Simulation summary

BiMnO₃ (bismuth manganese oxide) in P4mm by rev-vdW-DF2 => formation energy per atom -1.6 eV per atom
Ta4NbTiC4 in C2/m by DFT-PBE => average DOS within approximately ±0.2 eV of the Fermi level 0.277 states/eV per atom
Ti-Ta-Co-Al compound TiTaCo₃Al₃ in Pmm2, at 6 GPa by revPBE => average DOS within approximately ±0.2 eV of the Fermi level 0.858 states/eV per atom
YCrB₂ (yttrium chromium boride) in P6₃/mmc by DFT-PBE => volume 13 Å³ per atom
TaNbC₂ (tantalum niobium carbide) in Imma by DFT-PBE => volume 11 Å³ per atom
Co-Pt-Ni compound CoPt₂Ni in Pmm2 by MACE-MPA-0 (machine-learned potential) => lowest q = 0 optical phonon frequency ν_opt (minus sign if imaginary) 91.23 cm^-1
CoBrI in R3m by rev-vdW-DF2 (remark: doubtful) => average DOS within approximately ±0.4 eV of the Fermi level 1.299 states/eV per atom
Ni-Pd compound NiPd in P6̄m2 by EAM (force field) => volume 13 Å³ per atom
Ni₄N (nickel nitride) in P4̄3m, (001) biaxial strain, ε = -1% by DFT (LDA) => average DOS within approximately ±0.2 eV of the Fermi level 0.861 states/eV per atom, strain-induced change in total energy 0.164 meV atom⁻¹, mean in-plane normal stress in the tension-positive convention -0.366 GPa
wurtzite MgTe, ε_[11̄00] = +3%, uniaxial by LDA (VWN) => directional harmonic mean hole mass ⟨1/mh*⟩⁻¹ 0.423 m0
cubic Si₃N₄ by DFT-PBEsol => volume 8 Å³ per atom [experiment: Si3N4 (P63/m): volume = 10.39 Å³/atom (200 K, diffraction)]
InBN2 in P3m1 by DFT-HSE06 => theoretical min. direct gap 0.868 eV
Mn-Ru-Pt-Pd compound MnRu₃Pt₂Pd₂ in Pmmm, constrained to the MnFe₃Pt₂Pd₂ lattice by DFT (LDA) => theoretical energy gap 0.0 eV
Ga₂InB₃N₆ in P3m1 by PBE+D3(BJ) => crystal density 4.688 g/cm³, average nearest-neighbor distance 1.771 Å, cell parameter a 2.813 Å, c lattice constant 19.16 Å, mean distance d_avg of the 3 nearest atoms from the In site 2.109 Å
WReS2Se2 in Pm, +4.5% biaxial strain in the (001) plane by PBE+D3(BJ) => volume 20 Å³ per atom
CSn3O8 in R3m by DFT-PBEsol => volume 23 Å³ per atom